First-principles data

Q: What does HISS give for YMn3Al3GaO12 (R-3) (spins 120° order)?
A: The magnetic moment is 0.01 μB per atom.

Task: estimate the r²SCAN result for Ti4CrCu3 intermetallic (No. 123).
Answer: density of states within about 0.2 eV of the Fermi level 0.866 states/eV per atom, spin polarisation near the Fermi level -10.81 % and largest spin moment on one atom 1.244 μB

Q: What does rVV10 give for C4H10N4O2 (No. 14) (remark: doubtful)?
A: The hole mass (harmonic mean over directions) is 4.657 m_e.

Q: What does PET-OMat-S (machine-learned potential) give for LaNiNb2O7Cl (No. 123)?
A: The lowest optical phonon at the zone centre (negative if imaginary) is -90.58 cm⁻¹.

Task: estimate the optPBE-vdW result for nickel tin antimonide (Ni4Sn3Sb) (No. 8) (remark: doubtful: it includes the strain energy of another functional's geometry).
Answer: energy relative to the Pmm2 order -0.800 meV/atom

Q: What does GGA-PBEsol give for In4GaAlN6 (P3)?
A: The electron effective mass is 0.07 electron masses.

Task: estimate the LDA result for TiNi2Zn (P4/mmm).
Answer: elastic constant C13 176.5 GPa, elastic constant C33 254.0 GPa, elastic constant C44 87.63 GPa, Poisson's ratio (Hill average) 0.374, longitudinal speed of sound in a polycrystal 5.833 km/s and transverse speed of sound in a polycrystal 2.614 km/s

Task: estimate the MACE-MPA-0+D3(BJ) (machine-learned potential) result for CdGePSb (Pc) (P1 order with 50% unlike pairs).
Answer: shear modulus (Hill average) 10.90 GPa, Young's modulus (Hill average) 30.15 GPa, highest zone-centre vibration of the computed cell 305.2 cm⁻¹, energy relative to the I212121 order 3.382 meV/atom, Poisson's ratio (Hill average) 0.384 and longitudinal speed of sound in a polycrystal 3.277 km/s

Task: estimate the r²SCAN result for TiSn2 intermetallic (No. 70) (on the lattice of MoSn2).
Answer: mean distance to the nearest neighbour 2.805 Å and mean distance from the Ti site to its 10 nearest neighbours 2.834 Å

Task: estimate the r²SCAN result for Nb4Al intermetallic (No. 69) (+0.75% uniaxial strain along [001]).
Answer: longest distance from Nb to its first shell of neighbours 3.396 Å and mean transverse strain -0.222 %

Task: estimate the r²SCAN result for copper molybdenum fluoride (CuMoF6) (No. 148).
Answer: volume 12.7 Å³ per atom

Q: What does v2-sregTM give for C3H12AlN (No. 160) (+1.2% biaxial strain in the (11-20) plane) (remark: doubtful)?
A: The hole mass (harmonic mean over directions) is 3.467 m_e.

Q: What does r²SCAN give for ordered Mg0.5Zn0.5O (No. 156)?
A: The lattice constant a is 3.262 Å, the lattice constant c is 5.130 Å, the density is 4.273 g/cm³, the mean distance to the nearest neighbour is 1.972 Å, the shortest distance from Mg to its first shell of neighbours is 1.962 Å and the longest distance from Mg to its first shell of neighbours is 1.980 Å.

Task: estimate the LDA+U result for cesium potassium rhenium bromide (CsKReBr6) (No. 216) (remark: not the ground state).
Answer: volume 29.4 Å³ per atom

Task: estimate the MACE-MPA-0+D3(BJ) (machine-learned potential) result for MgHgZn2Te4 (R3m).
Answer: lowest optical phonon at the zone centre (negative if imaginary) 19.44 cm⁻¹

Q: What does SevenNet-0 (machine-learned potential) give for Pd8Sn2Bi (C2/m)?
A: The formation energy is -0.41 eV per atom.

Q: What does EAM (force field) give for Ni2AgAl3 intermetallic (No. 156) (remark: doubtful: it relaxed to a cell whose proportions differ from the given one's by over 8%)?
A: The elastic constant C44 is 33.68 GPa, the Poisson's ratio (Hill average) is 0.339, the longitudinal speed of sound in a polycrystal is 5.219 km/s, the transverse speed of sound in a polycrystal is 2.575 km/s and the elastic Debye temperature is 348.8 K.

Task: estimate the r²SCAN result for ZrNb2Mn intermetallic (No. 123) (+3% uniaxial strain along [110]).
Answer: density of states within about 0.2 eV of the Fermi level 0.896 states/eV per atom, mean Fermi velocity 3.810 10⁵ m/s, energy relative to the unstrained cell 2.057 meV/atom and uniaxial stress, positive in tension 1.711 GPa

Task: estimate the r2SCAN+D3(BJ) result for trigonal Se (No. 152) (remark: doubtful: it relaxed to a cell whose proportions differ from the given one's by over 8%).
Answer: onset of strong absorption (10 per μm) 1.629 eV, reflectance at 589 nm 34.57 %, refractive index at 589 nm 3.758, extinction coefficient at 589 nm 0.581, refractive index at 193 nm 1.670 and extinction coefficient at 193 nm 1.159
As measured, Se (P3121) has a refractive index of 2.737 (trigonal, single crystal, at 1150 nm, in the basal plane, 296 K).

Q: What does GGA-PBEsol give for FeCo3 intermetallic (No. 194)?
A: The formation energy is 0.05 eV per atom.

Q: What does optB88-vdW give for Sn5SSe3Te (No. 160) (at 4 GPa)?
A: The theoretical band gap is 0.00 eV.

Task: estimate the r²SCAN result for lithium scandium ruthenium oxide (Li2ScRuO6) (No. 225).
Answer: formation energy -1.80 eV per atom

Q: What does GGA-PBEsol give for rubidium lead rhodium fluoride (RbPbRhF6) (No. 216) (at 4 GPa) (remark: doubtful)?
A: The hole mass (harmonic mean over directions) is 4.677 m_e.

Q: What does HSE06 give for sodium oxide (Na2O) (No. 166)?
A: The volume is 17.3 Å³ per atom.
When Na2O (Fm-3m) is measured, the volume is 14.25 Å³/atom (diffraction).

Task: estimate the MACE-MPA-0 (machine-learned potential) result for In4GaP4As (No. 119).
Answer: bulk modulus 66 GPa

Q: What does GLLB-SC give for cadmium phosphide (CdP2) (No. 33) (-1% biaxial strain in the (100) plane)?
A: The hole mass (harmonic mean over directions) is 0.570 m_e.

Q: What does PET-MAD-S 1.6 (machine-learned potential) give for VMo3Au2 intermetallic (No. 1)?
A: The volume is 16.0 Å³ per atom.

Task: estimate the Stillinger-Weber (force field) result for cadmium zinc telluride (Cd3Zn4Te7) (No. 8) (remark: without LO-TO splitting).
Answer: highest zone-center phonon 269 cm⁻¹

Task: estimate the HSE06 result for SrNiSb2O6 (No. 146) (on the lattice of SrPdSb2O6).
Answer: theoretical band gap 1.79 eV

Q: What does mTASK give for RuN3O3I (No. 186)?
A: The theoretical smallest direct gap is 1.630 eV.

Task: estimate the r²SCAN result for V2W5 intermetallic (No. 12).
Answer: volume 15.1 Å³ per atom

Task: estimate the r²SCAN result for NbWFe2Co8 intermetallic (No. 115) (+0.75% biaxial strain in the (100) plane).
Answer: density of states within about 0.4 eV of the Fermi level 1.046 states/eV per atom, spin polarisation near the Fermi level -50.33 % and largest spin moment on one atom 2.924 μB